Simulation summary

- trigonal Sc2NiGa3 (P3m1): HISS DOS near EF (about ±0.2 eV) 0.341 states/eV per atom
- rhombohedral MgCdPd3Si (R3m), ε_[1-100] = +0.8%, uniaxial: r²SCAN volume per atom 16.2 Å3/atom
- Ti3Se (Cmcm): r²SCAN mass density 5.674 g/cm3, average distance from each atom to its closest neighbor 2.589 Å, a-axis lattice constant 3.410 Å, cell length b 9.534 Å, unit cell dimension c 8.014 Å, mean distance d_avg of the 9 nearest atoms from the Se site 2.623 Å
- tetragonal Ti8Mo2NiPd (I4/mmm): EAM (force field) (remark: without LO-TO splitting) highest-frequency Γ mode without LO–TO splitting 289 cm⁻¹
- trigonal AuPt2 (P-3m1): r²SCAN K0 229 GPa
- orthorhombic Cd4SnTe5 (Immm): GGA-PBEsol E_f -0.29 eV/atom
- rhombohedral Hf2CS (R3m): OFR2 volume per atom 14.6 Å3/atom
- trigonal InGeO3 (P-31m): MACE-MPA-0 (machine-learned potential) Hill-averaged shear modulus GH 46.10 GPa, polycrystalline Young's modulus (Hill) 119.7 GPa, C11 173.8 GPa, C12 74.12 GPa, C13 59.27 GPa, C33 160.3 GPa
- monoclinic Ca2TaO3 (C2/m): HSEsol (remark: doubtful: a missing or small moment may come from starting with too little spin, or none) theoretical electronic band gap 0.00 eV
- monoclinic AlGa3As2Sb2 (C2): r²SCAN volume per atom 25.7 Å3/atom
- GePtO4 (I41md): HSE theoretical electronic band gap 2.83 eV
- trigonal Ta5TiC3 (P3m1): r²SCAN E_f -0.73 eV/atom
- Ca4Se2BrCl3 (Cm): GW (G0W0 from r2SCAN) theoretical electronic band gap 5.72 eV
- BaSrFeTaO6 (F-43m): PBEsol+DMFT (remark: not the ground state) largest long-lived d-shell local moment in the paramagnetic state 4.697 Bohr magnetons, highest instantaneous on-site magnetic moment of the d electrons 4.725 Bohr magnetons
- Ba2CaMgZn2Se6 (C2/m): GGA-PBEsol volume per atom 25.4 Å3/atom
- tetragonal K2InGaS4 (I-4): GGA-PBEsol CBM effective mass 0.33 m_0
- monoclinic Ca2SnI6 (C2/m): rVV10 frequency of the lowest Γ-point optical mode (negative values denote imaginary frequencies) 25.58 cm⁻¹
- monoclinic ZrTiSi2 (P21/m): HSE DOS near EF (about ±0.2 eV) 0.198 states/eV per atom
- orthorhombic barium zinc oxide (BaZnO2) (Cmcm), +2% (010) biaxial strain: PET-OMAD-S+D3(BJ) (machine-learned potential) volume per atom 15.2 Å3/atom [measured: unstrained BaZnO2 (P3121): volume = 17.00 Å³/atom (diffraction)]
- tetragonal B4CO4 (I-4): HSE06+BSE lowest direct exciton binding energy 0.480 eV, energy of the first bright exciton 6.876 eV, n at 589 nm including e–h interaction 1.954
- cubic SrLaAuIn (F-43m): HSE (remark: doubtful: it includes the strain energy of another functional's geometry) E_f -0.59 eV/atom
- orthorhombic InSnF5 (Immm), +1.5% biaxial strain parallel to (001), zero out-of-plane strain: GGA-PBEsol theoretical minimum direct band gap 2.781 eV
- hexagonal MgCuGa (P-62m): r²SCAN theoretical electronic band gap 0.00 eV
- orthorhombic TiAg (Pmma): r²SCAN frequency of the lowest Γ-point optical mode (negative values denote imaginary frequencies) 88.65 cm⁻¹